DFT results

With PBEsol, we obtain for LuCu4In (space group F-43m) a density ρ of 10.25 g/cm^3, a mean nearest-neighbour distance of 2.640 Å, a lattice parameter a of 7.064 Å and a Lu-site bond length averaged over the 16 nearest neighbours of 2.961 Å. Measurements on it find a = 7.149 Å (polycrystal, X-ray diffraction).
Calculations on tetragonal ZnMgGeSiP4 (space group I-4) with r²SCAN yield a density ρ of 3.191 g/cm^3, a mean nearest-neighbour distance of 2.317 Å, a lattice parameter a of 5.545 Å, a c lattice constant of 10.64 Å, an average distance d_avg from Zn to the 4 nearest atoms of 2.401 Å and an average distance d_avg from Mg to the 4 nearest atoms of 2.496 Å.
With r²SCAN, we obtain for trigonal CuCo2Ni3 (space group P-3m1) a density ρ of 8.975 g/cm^3, a mean nearest-neighbour distance of 2.403 Å, a lattice parameter a of 3.965 Å, a c lattice constant of 4.858 Å and an average first-shell bond length around the Ni site of 2.561 Å.
Calculations on orthorhombic GaAgSe2 (space group Amm2) with PBEsol yield a density ρ of 6.442 g/cm^3, a mean nearest-neighbour distance of 2.565 Å, a lattice parameter a of 3.662 Å, a cell length b of 3.640 Å, a c lattice constant of 12.98 Å and an Ag-site bond length averaged over the 4 nearest neighbours of 2.591 Å. Measurements on GaAgSe2 (I-42d) find a density of 5.71 g/cm³ (single crystal).
With r²SCAN, we obtain for MgScAlS4 (space group Imma) a density ρ of 2.665 g/cm^3, a mean nearest-neighbour distance of 2.361 Å, a lattice parameter a of 7.320 Å, a cell length b of 7.351 Å, a c lattice constant of 10.40 Å and an Al-site bond length averaged over the 4 nearest neighbours of 2.285 Å.
With HSE06, we obtain for monoclinic B3AlP3Sb (space group Cm) a density ρ of 3.755 g/cm^3, a mean nearest-neighbour distance of 2.037 Å, a lattice parameter a of 11.68 Å, a cell length b of 3.456 Å, a c lattice constant of 6.092 Å and a β (conventional cell) of 99.55 °.
With PBEsol, we obtain for rhombohedral MgSn3SSe3 (space group R3m) a density ρ of 5.539 g/cm^3, a mean nearest-neighbour distance of 2.856 Å, a lattice parameter a of 4.086 Å, a c lattice constant of 40.39 Å and a Mg-site bond length averaged over the 6 nearest neighbours of 2.748 Å.
With r²SCAN, we obtain for trigonal Mo4NbTi (space group P-3m1) a density ρ of 9.100 g/cm^3, a mean nearest-neighbour distance of 2.725 Å, a lattice parameter a of 4.454 Å, a c lattice constant of 5.571 Å and a Ti-site bond length averaged over the 8 nearest neighbours of 2.751 Å.
With r²SCAN, we obtain for cubic Sn2V6O (space group Fm-3m) a density ρ of 7.439 g/cm^3, a mean nearest-neighbour distance of 2.228 Å, a lattice parameter a of 7.933 Å and an average first-shell bond length around the V site of 2.063 Å.
With r²SCAN, we obtain for YZnAsO (space group P4/nmm) a density ρ of 5.907 g/cm^3, a mean nearest-neighbour distance of 2.394 Å, a lattice parameter a of 3.940 Å, a c lattice constant of 8.881 Å and an As-site bond length averaged over the 4 nearest neighbours of 2.540 Å. Experimentally, it has a = 3.943, c = 8.843 Å (powder).
Calculations on orthorhombic B4NAs3 (space group Amm2) with r²SCAN yield a density ρ of 4.996 g/cm^3, a mean nearest-neighbour distance of 1.841 Å, a lattice parameter a of 3.228 Å, a cell length b of 6.401 Å, a c lattice constant of 9.074 Å and an average first-shell bond length around the B site of 1.873 Å.
With r²SCAN, we obtain for orthorhombic SrGe4Se2S3 (space group Immm) a density ρ of 4.642 g/cm^3, a mean nearest-neighbour distance of 2.742 Å, a lattice parameter a of 3.981 Å, a cell length b of 5.647 Å, a c lattice constant of 20.12 Å and a Ge-site bond length averaged over the 6 nearest neighbours of 2.799 Å.
With r²SCAN, we obtain for hexagonal NiFe3 (space group P63/mmc) (remark: not the ground state) a density ρ of 7.959 g/cm^3, a mean nearest-neighbour distance of 2.475 Å, a lattice parameter a of 5.022 Å, a c lattice constant of 4.321 Å and a Ni-site bond length averaged over the 12 nearest neighbours of 2.549 Å.
Calculations on orthorhombic WErO4 (space group Cmmm) with PBEsol yield a density ρ of 8.940 g/cm^3, a mean nearest-neighbour distance of 1.987 Å and an Er-site bond length averaged over the 6 nearest neighbours of 2.242 Å.
Calculations on orthorhombic GaAl2Ni3Fe3Ta3 (space group Imm2) with r²SCAN yield a density ρ of 10.63 g/cm^3, a mean nearest-neighbour distance of 2.567 Å, a lattice parameter a of 4.203 Å, a cell length b of 12.61 Å, a c lattice constant of 5.953 Å and an average distance d_avg from Al to the 8 nearest atoms of 2.569 Å.
Calculations on orthorhombic NiMoSi (space group Imma) with r²SCAN yield a density ρ of 8.325 g/cm^3, a mean nearest-neighbour distance of 2.453 Å, a lattice parameter a of 4.684 Å, a cell length b of 4.793 Å, a c lattice constant of 6.495 Å and a Si-site bond length averaged over the 6 nearest neighbours of 2.354 Å.
Calculations on ZrV2N3 (space group P4/nmm) with r²SCAN yield a density ρ of 6.490 g/cm^3, a mean nearest-neighbour distance of 2.022 Å, a lattice parameter a of 3.046 Å, a c lattice constant of 12.97 Å and a V-site bond length averaged over the 6 nearest neighbours of 2.138 Å.
Calculations on triclinic AlNaP2SeS5 (space group P1) with HSE06+D3 yield a density ρ of 2.686 g/cm^3, a mean nearest-neighbour distance of 2.159 Å, a lattice parameter a of 6.076 Å, a cell length b of 6.128 Å, a c lattice constant of 6.977 Å and an average distance from Se to the nearest atom of 2.184 Å.
Calculations on tetragonal AgZnZr (space group I4mm) with r²SCAN yield a density ρ of 8.184 g/cm^3, a mean nearest-neighbour distance of 2.767 Å, a lattice parameter a of 3.103 Å, a c lattice constant of 11.15 Å and a Zn-site bond length averaged over the 10 nearest neighbours of 2.858 Å.
With r²SCAN, we obtain for tetragonal CdLi2SiTe4 (space group I-42m) a density ρ of 4.512 g/cm^3, a mean nearest-neighbour distance of 2.620 Å, a lattice parameter a of 6.223 Å, a c lattice constant of 12.64 Å and a Li-site bond length averaged over the 4 nearest neighbours of 2.729 Å.
With PBEsol, we obtain for NaMoO2 (space group R-3m) a density ρ of 6.129 g/cm^3, a mean nearest-neighbour distance of 2.163 Å, a lattice parameter a of 2.824 Å, a c lattice constant of 17.76 Å and a Mo-site bond length averaged over the 6 nearest neighbours of 2.122 Å. As measured, it has a = 2.92, c = 17.12 Å (α-NaFeO2 type).
Calculations on monoclinic TiNbZr2Si4 (space group Pm) with r²SCAN yield a density ρ of 5.529 g/cm^3, a mean nearest-neighbour distance of 2.543 Å, a lattice parameter a of 5.179 Å, a cell length b of 3.730 Å, a c lattice constant of 6.773 Å and a β (conventional cell) of 91.34 °.
With r²SCAN, we obtain for tetragonal ordered Cs1.5K0.5Se (space group P-4m2) a density ρ of 3.470 g/cm^3, a mean nearest-neighbour distance of 3.574 Å, a lattice parameter a of 5.865 Å, a c lattice constant of 8.286 Å and a Se-site bond length averaged over the 8 nearest neighbours of 3.591 Å.
With r²SCAN, we obtain for Ti4CN3 (space group Pmmm) a density ρ of 5.268 g/cm^3, a mean nearest-neighbour distance of 2.121 Å, a lattice parameter a of 3.011 Å, a cell length b of 4.259 Å, a c lattice constant of 6.034 Å and a Ti-site bond length averaged over the 6 nearest neighbours of 2.131 Å.
With r²SCAN, we obtain for rhombohedral AgCsBr2 (space group R-3m) a density ρ of 4.931 g/cm^3, a mean nearest-neighbour distance of 3.112 Å, a lattice parameter a of 4.499 Å, a c lattice constant of 23.09 Å and an Ag-site bond length averaged over the 6 nearest neighbours of 2.969 Å.
Calculations on orthorhombic In4Au (space group Ccce) with r²SCAN yield a density ρ of 8.762 g/cm^3, a mean nearest-neighbour distance of 2.852 Å, a lattice parameter a of 6.291 Å, a cell length b of 12.34 Å, a c lattice constant of 6.409 Å and an average distance d_avg from In to the 4 nearest atoms of 2.984 Å.
Calculations on rhombohedral ordered Ba0.5Sr0.5Te (space group R3m) with r²SCAN yield a density ρ of 4.872 g/cm^3, a mean nearest-neighbour distance of 3.404 Å, a lattice parameter a of 4.766 Å, a c lattice constant of 24.95 Å and a Sr-site bond length averaged over the 6 nearest neighbours of 3.377 Å.
With r²SCAN, we obtain for tetragonal MgSrO2 (space group P4/nmm) a density ρ of 4.372 g/cm^3, a mean nearest-neighbour distance of 2.105 Å, a lattice parameter a of 3.817 Å, a c lattice constant of 7.504 Å and a Sr-site bond length averaged over the 14 nearest neighbours of 2.991 Å.
With r²SCAN, we obtain for L12 Co3Cr (space group Pm-3m) a density ρ of 8.776 g/cm^3, a mean nearest-neighbour distance of 2.483 Å, a lattice parameter a of 3.511 Å and a Co-site bond length averaged over the 12 nearest neighbours of 2.483 Å.
With HSE06, we obtain for Al2B4As3P3 (space group Cm) a density ρ of 3.737 g/cm^3, a mean nearest-neighbour distance of 2.068 Å, a lattice parameter a of 18.58 Å, a cell length b of 3.479 Å, a c lattice constant of 6.030 Å and a β (conventional cell) of 108.9 °.
Calculations on Sr2CuZn (space group R3m) with rVV10 yield a density ρ of 3.884 g/cm^3, a mean nearest-neighbour distance of 2.910 Å, a lattice parameter a of 4.430 Å, a c lattice constant of 22.95 Å and a Sr-site bond length averaged over the 6 nearest neighbours of 3.264 Å.
With r²SCAN, we obtain for trigonal GaSrAs (space group P3m1) a density ρ of 4.939 g/cm^3, a mean nearest-neighbour distance of 2.800 Å, a lattice parameter a of 4.178 Å, a c lattice constant of 5.165 Å and an As-site bond length averaged over the 3 nearest neighbours of 2.630 Å.